With PBE, we obtain for chalcostibite copper antimony disulfide (Pnma) ((001)-plane biaxial strain: -0.8%) a cell volume per atom of 21.1 Å³ per atom. As measured, unstrained CuSbS2 (Pnma) has a volume of 20.70 Å³/atom (diffraction). Calculations on pyrochlore lutetium hafnate with r2SCAN+rVV10 yield a min. optical phonon freq. at Γ (imag. as negative) of 25.40 cm⁻¹. With rev-vdW-DF2, we obtain for Pt (platinum) (at 16 gigapascals) an average DOS within approximately ±0.2 eV of the Fermi level of 1.719 states/eV per atom and a ⟨v<sub>F</sub>⟩ of 4.455 10⁵ m/s. Calculations on CuPt-ordered Ga<sub>2</sub>PAs with rSCAN yield a heat of formation of -0.48 eV/atom. Calculations on Sr3AsSb (Pm-3m) with vdW-DF-C09 yield a heat of formation of -0.99 eV/atom. Calculations on 6R-calcium disilicide (input structure: variant 2 in space group R-3m) with PBEsol yield an average DOS within approximately ±0.2 eV of the Fermi level of 0.176 states/eV per atom, an unscreened plasma energy averaged over polarisation directions of 2.941 eV, an ω<sub>p</sub> ∥ c of 2.369 eV, a direction-averaged ρλ of 37.66 10⁻¹⁶ Ω m², an in-plane ρ<sub>0</sub> × λ (⊥ c) of 31.11 10⁻¹⁶ Ω m² and a (ρλ)_c of 65.06 10⁻¹⁶ Ω m². With HSE06, we obtain for MgZn2O3 (P3m1) (P3m1 order with 17% unlike pairs) a computed E<sub>gap</sub> of 2.83 eV. Experiment gives MgZn2O3 (alloy, P63mc) a band gap of 3.99 eV (film, optical transmission). Calculations on a sheet of SiV2MoO10 (+3% uniaxial strain in its plane, at right angles to a shortest lattice vector, other dimensions held) with PBEsol yield a VBM depth below vacuum of 8.23 eV. Calculations on Hf2ZrSnSe8 (I-42m) with PBEsol yield a heat of formation of -0.92 eV/atom. With rev-vdW-DF2, we obtain for D022 TaAl3 (I4/mmm) an average DOS within approximately ±0.2 eV of the Fermi level of 0.163 states/eV per atom and a ⟨v<sub>F</sub>⟩ of 3.560 10⁵ m/s. With rev-vdW-DF2, we obtain for cubic perovskite lead titanate a heat of formation of -2.53 eV/atom. As measured, PbTiO3 (distorted CaTiO3 type, P4mm) has a formation enthalpy of -286.5 kcal/mol (298 K). Calculations on Si6C4SnGe (P1) with PET-OMat-S (machine-learned potential) yield a bulk modulus of 133 GPa.